Calculated properties

Compound	Symmetry	System	Theory	Remark	Result	experimental value
RaPb₂F₆	No. 139	-	r2SCAN+rVV10	-	magnetization M 0.00 μ_B/atom	-
Cs₂CaSnF₆	No. 225	-	DFT (r2SCAN)	-	theoretical density 4.51 g/cc; E_coh 4.35 eV atom⁻¹	-
NaSnTa2S4	R-3m	wavelength: 633, thickness: 10	r2SCAN, for the best-conducting or the mean polarisation	-	lowest plasmon energy for the electric field along the most conductive direction or averaged over directions 20.09 eV	-
BaPdBr6	R-3	-	DFT (r2SCAN)	-	V/N 30.4 Å3/atom	-
LuAP (LuAlO₃)	No. 161	-	DFT (r2SCAN)	-	calculated E_g 6.07 eV	-
RbNaMg₂F₆	No. 146	-	DFT (PBEsol)	-	formation energy -3.22 eV atom⁻¹	-
TlLaSe₄	No. 85	-	DFT (r2SCAN)	-	V/N 29.0 Å3/atom	-
indium telluride chloride (InTeCl)	No. 6	-	r2SCAN+rVV10	without LO-TO splitting	highest phonon wavenumber at q = 0 (without LO–TO splitting) 335 cm⁻¹	-
La₂TeF₄	No. 166	-	DFT (r2SCAN)	-	theoretical density 6.31 g/cc; E_hull (compound itself excluded from the hull) -12 meV per atom; E_coh 5.85 eV atom⁻¹	-
Fe₂InO₄	No. 12	-	DFT (r2SCAN)	-	ferroelectric double-well depth 0.0 meV per atom; barrier height ΔE for switching the polarization from +P to −P 0.0 meV per atom	-
Ra₂SrBr₆	No. 189	-	r2SCAN+rVV10	-	lowest optic-mode frequency ω_opt,min 46 cm⁻¹; maximum vibrational wavenumber 160 cm⁻¹	-
tellurium dioxide (TeO₂)	No. 19	-	r2SCAN, of the electrons alone	-	birefringence 0.117; index of refraction (n) 2.188	TeO2 (phase not stated): refractive index 2.35 (visible); TeO2 (tellurite, Pbca): size of the birefringence 0.35 (single crystal, at 671 nm)
LaHgI₅	No. 12	-	a calculation of effective masses (r2SCAN on HSE06+D3's structure, without spin-orbit coupling)	-	abs(E_v↑ − E_v↓) 0.00 eV	-
ZrCl4	P2/c	-	hybrid DFT (HSE06)	-	calculated E_g 4.93 eV	-
TaO2F	P4/mmm	-	hybrid DFT (HSE06)	-	calculated direct gap E_g^dir 4.09 eV; theoretical density 6.39 g/cc	TaO2F (Pm-3m): optical gap 4.1 eV (powder, diffuse reflectance)
hexagonal lanthanum(III) bromide	No. 176	-	r2SCAN+rVV10	-	theoretical density 5.07 g/cc; E_hull (compound itself excluded from the hull) -266 meV per atom; E_coh 4.45 eV atom⁻¹	density 5.1 g/cm³ (hexagonal, 298 K), cohesive energy 4.32 eV per atom (heats of formation)
PdZnAs	No. 216	-	DFT (r2SCAN)	-	theoretical density 7.84 g/cc; E_hull (compound itself excluded from the hull) 140 meV per atom; E_coh 3.11 eV atom⁻¹; D(E_F) 0.35 per eV per atom	-
iridium(III) bromide (IrBr₃)	No. 12	-	r2SCAN+rVV10	without LO-TO splitting	highest phonon wavenumber at q = 0 (without LO–TO splitting) 225 cm⁻¹	-
LaBiO₂Te	No. 141	-	r2SCAN+rVV10	without LO-TO splitting	highest phonon wavenumber at q = 0 (without LO–TO splitting) 503 cm⁻¹	-
La₃FeN₄	No. 47	-	DFT (r2SCAN)	-	theoretical density 6.93 g/cc; E_hull (compound itself excluded from the hull) -3 meV per atom; E_coh 5.73 eV atom⁻¹; D(E_F) 0.04 per eV per atom	-
NaRhH3	Cmcm	-	DFT (r2SCAN)	-	formation energy -0.26 eV atom⁻¹	-
D023 hafnium trialuminide	-	-	DFT (r2SCAN)	-	formation energy -0.44 eV atom⁻¹	formation enthalpy -148 kJ/mol, or -0.384 eV per atom (give or take 0.021, at 300 K, by direct drop calorimetry)
Lu₂OsI₂	No. 166	-	vdW-DF3-opt2	-	V/N 29.1 Å3/atom	-
Ca₆Tl₅F₂	No. 139	wavelength: 633, thickness: 10	r2SCAN+rVV10	-	chroma C* 26; flat-surface solar absorptance 28 %; visible light transmission (VLT) at 10 nm film thickness 55 %; photon-energy span of the hyperbolic band 0.53 eV; polarization contrast in reflectance at 633 nm 0 points	-
Hg₂SCN	No. 12	-	DFT (r2SCAN)	-	high-frequency dielectric constant 8.94	-
Na3VS4	I-43m	temperature: 600, doping: 21	DFT (r2SCAN)	-	electron conductivity effective mass at n = 10²¹ cm⁻³ and 600 K 1.64 m_e; N_v*K* (n-type, n = 10²¹ cm⁻³, T = 600 K) 1.5; peak thermoelectric power factor (PF) for electrons along the most favorable axis at 600 K with a constant relaxation time of 10 fs 22.9 μW/(cm K²); conductivity effective mass m*_c at 600 K for a hole concentration of 10²¹ cm⁻³ 1.13 m_e; p-type Fermi surface complexity factor N_v*K* (10²¹ cm⁻³, 600 K) 2.7; doping-optimized p-type power factor along the most favorable axis at 600 K for a 10 fs scattering time 35.0 μW/(cm K²)	-
indium monosulfide (InS)	No. 225	-	DFT (r2SCAN)	-	formation energy -0.54 eV atom⁻¹	InS (Pnnm): formation enthalpy -0.7157 eV/atom (298.15 K)
ZnGeTe₅	No. 82	-	r2SCAN+rVV10	-	theoretical density 5.91 g/cc; E_hull (compound itself excluded from the hull) 12 meV per atom; E_coh 2.76 eV atom⁻¹	-
rhombohedral cesium lead trifluoride	-	-	DFT (r2SCAN)	without LO-TO splitting	highest phonon wavenumber at q = 0 (without LO–TO splitting) 411 cm⁻¹	-
Cs₂TlBiBr₆	No. 14	temperature: 300, bands: hse06, carriers: holes, doping: 19	strained cells' levels (r2SCAN, without spin-orbit coupling)	-	DP constant for holes 3.2 eV	-
Lu₂Ni₂Pb	No. 65	-	r2SCAN+rVV10	-	formation energy -0.52 eV atom⁻¹	-
HgAl₂S₄	No. 82	-	r2SCAN+rVV10	-	DOS effective mass of electrons m_de 0.29 m_e; effective electron mass m_n* in the direction of lowest mass 0.25 m_e; heaviest principal electron mass 0.45 m_e; energy separation to the next conduction band at the CBM 1.40 eV; hole density-of-states effective mass 7.46 m_e; lowest hole effective mass in any crystal direction 2.30 m_e	-